Calculated properties

TiMo3S2Se6 (space group No. 156), neutral S vacancy defect (VS) (site 1 of 2), 48 atoms per supercell by LDA → average DOS within approximately ±0.4 eV of the Fermi level 0.233 states/eV per atom
Ru-Co-Rh-Al compound Ru3CoRh2Al6 (space group No. 65), substitutional Pt on the Co site (PtCo), sublattice concentration 1/4 by r2SCAN → average DOS within approximately ±0.4 eV of the Fermi level 0.411 states/eV per atom
Sc-Mn-Ni compound Sc3MnNi2 (space group No. 123) by r2SCAN → net magnetization 0.6 Bohr magnetons per atom
Sr2Cu4GeP3 (space group P-4m2), As substituting for P (4-fold site), 1 in 12 by HISS → average DOS within approximately ±0.4 eV of the Fermi level 0.225 states/eV per atom
niobium tin sulfide (NbSn3S8) (space group No. 156), substitutional Br on the S site (BrS) (site 3 of 8), sublattice concentration 1/24 by HSE06+D3(BJ) (remark: doubtful: the cells may differ in a second way, such as a distortion that only some of them made, so their differences needn't come from the stated change) → substitutional energy 0.6 eV
Ir-Zn compound Ir7Zn (space group No. 225), neutral Ir-on-Zn antisite defect (IrZn), iridium-rich, 32 atoms/cell by PBEsol (remark: doubtful) → defect formation enthalpy ΔHf 0.2 eV
Li3LaNb4O12 (space group Im-3) by HSE06 → average DOS within approximately ±0.4 eV of the Fermi level 0.158 states/eV per atom
molybdenum carbide (Mo2C) (space group No. 162), substitutional Ag on the Mo site (AgMo), sublattice concentration 1/18 by TM (remark: doubtful: it includes the strain energy of another functional's geometry) → substitutional energy 2.5 eV
Zr2TiGeO8 (space group No. 21), neutral Zr vacancy defect (VZr), 48-atom cell, μi = μi(pure element) by HSE06 (remark: doubtful: it includes the strain energy of another functional's geometry) → defect formation enthalpy ΔHf 17.1 eV
Sb3Se4, neutral Se vacancy defect (VSe) (6-fold site) in a sheet, antimony-rich, 28 atoms/cell by PBEsol → defect formation enthalpy ΔHf -0.4 eV
lanthanum scandium germanide (La2ScGe2) (space group No. 127) by r2SCAN → formation enthalpy -0.9 eV per atom
La2PtNi4Sb3 (space group C222), As substituting for Sb (5-fold site), 1 in 9 by r2SCAN+rVV10 → average DOS within approximately ±0.4 eV of the Fermi level 0.667 states/eV per atom
Hf-Fe-Cu compound Hf2FeCu (space group No. 123) by r2SCAN → net magnetization 0.1 Bohr magnetons per atom
La2SeF2Cl2 (space group No. 166), two-dimensional (2D) nanosheet, 1 monolayer by r2SCAN+rVV10 → ionization potential 7.0 eV
CaNi4Sn6 (space group I-42m) by MACE-MPA-0 (machine-learned potential) → elastic stiffness coefficient c44 33.25 GPa, Poisson's ratio (Hill) 0.316, aggregate compressional wave velocity VP 4.086 km/s, transverse acoustic velocity vT in polycrystalline form 2.120 km/s, Debye temperature (elastic) 260.4 K
CdInPSe (space group No. 160) by PBEsol → formation enthalpy -0.4 eV per atom
SrGa2Te4 (space group Cccm) by PBE0 → calculated band-gap energy 1.7 eV [experimental value: SrGa2Te4 (I4/mcm): band gap 0.93 eV (powder, 295 K, diffuse reflectance)]
TaSiGe (space group P3112) by HSEsol → mean atomic volume 15 Å^3/atom
Ag-Cu compound Ag6Cu (space group No. 148), (11-20) slab, 11.2 Å slab by vdW-DF2 (remark: doubtful: it includes the strain energy of another functional's geometry) → surface energy 0.7 J/m^2
Ag-Cu-Al compound Ag2Cu3Al (space group No. 10) by PBEsol (remark: without LO-TO splitting) → top zone-centre optical mode 311 cm⁻¹
Rh-Pt-Cu compound RhPtCu4 (space group No. 123), (110) slab, 5.7 Å slab by PET-MAD-S 1.6 (machine-learned potential) → surface energy 1.9 J/m^2
LaIrZn (space group Pnma), (001) surface, 12.3 Å film by r2SCAN+SOC → average DOS within approximately ±0.2 eV of the Fermi level 0.450 states/eV per atom
hafnium zirconium niobium silicide (HfZrNb2Si2) (space group No. 107), (100) slab, 5.7 Å slab by PBEsol → average DOS within approximately ±0.2 eV of the Fermi level 1.050 states/eV per atom
Ru-Co-Ni-Al compound RuCoNiAl (space group No. 119), neutral Co vacancy defect (VCo), 32 atoms per supercell by PBEsol → average DOS within approximately ±0.4 eV of the Fermi level 1.150 states/eV per atom, spin polarization near the Fermi level -20.61 %, total spin moment per cell 16.88 μB, largest atomic spin magnetic moment 1.407 μB